First-principles data

TaCoRh (C2/m)
functional: PBEsol
remark: without LO-TO splitting
highest Γ-point phonon frequency: 262 cm^-1

ordered BaSr0.5Ca3.5Zn (I4mm)
functional: PET-OMat-S (machine-learned potential)
lowest optical-branch frequency at the BZ center (negative for an imaginary mode): 34.06 cm^-1

α-Sn (Fd-3m), +1.6% strain applied along the [001] axis
functional: PBEsol
cell volume per atom: 35 Å³/atom
experiment: unstrained Sn (Fd-3m): volume 34.19 Å³/atom (diffraction)

HPbSI (C2/m)
functional: LDA
ω_max(Γ) of the simulation cell: 2458 cm^-1

Sr2CaAu3Si6 (C2/m)
functional: LDA
DOS within ~0.4 eV of EF: 0.268 states/eV per atom

Ni6VTa (Cmmm)
functional: PET-OMat-S (machine-learned potential)
cell volume per atom: 12 Å³/atom

B4PAsSb2 (Amm2)
functional: PET-MAD-S 1.6+D3(BJ) (machine-learned potential)
lowest optical-branch frequency at the BZ center (negative for an imaginary mode): 97.68 cm^-1
direction-averaged lattice contribution to the thermal conductivity at 300 K: 154.0 W m-1 K-1
lattice thermal conductivity (κxx + κyy + κzz)/3 at 300 K with one isotope per element: 182.1 W m-1 K-1

Ba2ZnSi (R3m)
functional: HSE06
remark: without LO-TO splitting
highest Γ-point phonon frequency: 276 cm^-1